First-principles data

At the r²SCAN level, Zr7B8N3 in R-3m shows a cell volume per atom of 10.9 Å^3/atom.

According to r²SCAN, gold scandium oxide (AuScO) in P4/nmm has a cell volume per atom of 15.5 Å^3/atom.

According to r²SCAN, potassium manganese hydride (KMn2H5) in Cmmm has a cell volume per atom of 11.2 Å^3/atom.

According to r²SCAN+U+rVV10, zinc manganese tin oxide (Zn2MnSnO6) in P-31c has a cell volume per atom of 10.6 Å^3/atom.

At the r²SCAN+rVV10 level, In2Te3 in R3m (no spin) shows a cell volume per atom of 34.5 Å^3/atom. In experiments on In2Te3 (F-43m), the volume is 35.18 Å³/atom (diffraction).

According to r²SCAN+rVV10, YSnVS5 in Pm has a cell volume per atom of 20.8 Å^3/atom.

According to r²SCAN+rVV10, Zn3InBi3 in P-62m has a cell volume per atom of 23.8 Å^3/atom.

According to r²SCAN+rVV10, copper gallium rhodium sulfide (CuGa2RhS5) in Pc has a cell volume per atom of 18.7 Å^3/atom.

At the r²SCAN level, HfRu5Cu2 intermetallic in P1 shows a cell volume per atom of 13.9 Å^3/atom.

According to HSEsol, AgHg2InTe4 in P-42m has a cell volume per atom of 33.4 Å^3/atom.

According to r²SCAN, scandium gallium nitride (Sc3GaN4) in Cmmm has a cell volume per atom of 10.9 Å^3/atom.

According to HSEsol, Li8SiSe6 in I-4 has a cell volume per atom of 18.8 Å^3/atom.